Q: What does DFT (PBE) give for Ti₅NbC₃N₃ in P3m1?
A: The average volume per atom is 10.1 Å3/atom.

Task: estimate the PET-OMat-S (machine-learned potential) result for CdSnN₂ in P-4m2 (fixed ZnSnN₂ cell).
Answer: stiffness matrix element C44 48.94 GPa, Hill-averaged Poisson ratio 0.425, longitudinal sound velocity v_l (polycrystalline) 5.830 km s⁻¹, polycrystalline shear wave velocity 2.110 km s⁻¹ and Debye temperature Θ_D from the average sound velocity 296.7 K

Q: What does WC give for GaAl₂N₃ in Cmc2₁ (-1.6% equibiaxial strain in (001))?
A: The calculated smallest valence-to-conduction band gap at the same k-point is 3.460 eV.
Measurements on GaAl2N3 (alloy, P63mc) find a band gap of 4.87 eV (film, optical transmittance and reflectance).

Task: estimate the PET-OMat-S (machine-learned potential) result for Co₂PdSi₆ in P-3m1.
Answer: B_0 140 GPa

Q: What does PBE0@PBE give for Zn3SSe2 in I-4m2 (-1% uniaxial strain along [001])?
A: The calculated energy band gap is 3.35 eV.

Task: estimate the DFT (PBEsol) result for Y₆ScAlN₈ in C2/m.
Answer: average volume per atom 13.2 Å3/atom

Task: estimate the DFT (PBEsol) result for HfZrO₄ in P-4m2 (uniaxially strained by -1.5% along [001]).
Answer: calculated smallest valence-to-conduction band gap at the same k-point 4.144 eV

Q: What does DFT (PBEsol) give for BaAl₂SnO₆ in R32 (external pressure of 2.5 GPa) (remark: doubtful: the gap is so narrow that the bands may be inverted)?
A: The electron effective mass is 0.19 m0.

Q: What does PET-OMat-S (machine-learned potential) give for ScAlGa₂N₄ in Pm?
A: The B_0 is 161 GPa.

Task: estimate the r2SCAN meta-GGA result for MnRhNiSi in F-43m.
Answer: near-Fermi-level density of states (DOS, window half-width ≈ 0.2 eV) 0.695 states/eV per atom, Fermi-surface average of v_F 4.016 10⁵ m/s, spin polarisation of the electronic states near the Fermi level -44.13 % and maximum local spin moment 3.798 Bohr magnetons

Q: What does DFT-LDA give for Hg₃Sb in Pmmm (remark: doubtful: it includes the strain energy of another functional's geometry)?
A: The enthalpy of formation is 0.02 eV atom⁻¹.

Q: What does DFT (PBEsol) give for KRbAu₂O₄ in Amm2 (-1% equibiaxial strain in (001)) (remark: doubtful)?
A: The cell length a is 6.009 Å, the lattice constant b is 4.464 Å and the average distance from each atom to its closest neighbor is 2.197 Å.

Q: What does PET-OMAD-S (machine-learned potential) give for CoIn3 in P42/mnm (-0.75% biaxial strain in the (001) plane)?
A: The E(ε) − E(0) is 0.834 meV atom⁻¹ and the average in-plane stress (tensile positive) is -0.896 GPa.

Task: estimate the DFT (PBEsol) result for rock salt PbTe in Fm-3m (+1% equibiaxial strain in (001)).
Answer: calculated energy band gap 0.68 eV
Experiment gives unstrained PbTe (Fm-3m) a band gap of 0.29 eV (bulk).

Task: estimate the r2SCAN meta-GGA result for Pd.
Answer: near-Fermi-level density of states (DOS, window half-width ≈ 0.2 eV) 2.049 states/eV per atom, Fermi-surface average of v_F 2.931 10⁵ m/s, Voigt–Reuss–Hill shear modulus 42.46 GPa, Young's modulus (Voigt–Reuss–Hill average) 118.3 GPa, stiffness matrix element C11 215.5 GPa and stiffness matrix element C12 170.8 GPa
Experiment gives it a shear modulus of 50 GPa (fcc, 293 K), a Young's modulus of 117 GPa (fcc), a C11 of 227.1 GPa (cubic, single crystal) and a C12 of 176 GPa (cubic, single crystal, 298 K, adiabatic).

Task: estimate the DFT (PBEsol) result for Zn₃BiPAs₂ in P-6m2.
Answer: enthalpy of formation 0.18 eV atom⁻¹